compound & symmetry & case & method & lattice parameter a [angstrom] & lattice parameter b [angstrom] & unit cell dimension c [angstrom] & ρ_calc [g/cm3] & average distance from each atom to its closest neighbor [angstrom] & minimum first-shell distance around Si [angstrom] & measured \\
\hline
yttrium aluminum silicide Y2AlSi2 & Immm, No. 71 & +0.75% biaxial strain in the (001) plane & r2SCAN & 4.106 & 5.750 & 8.711 & 4.214 & 2.698 & 2.414 & Y2AlSi2 (Immm): a = 4.05, b = 5.748, c = 8.663 Å (single crystal, single-crystal X-ray diffraction, on the paper's own axes) \\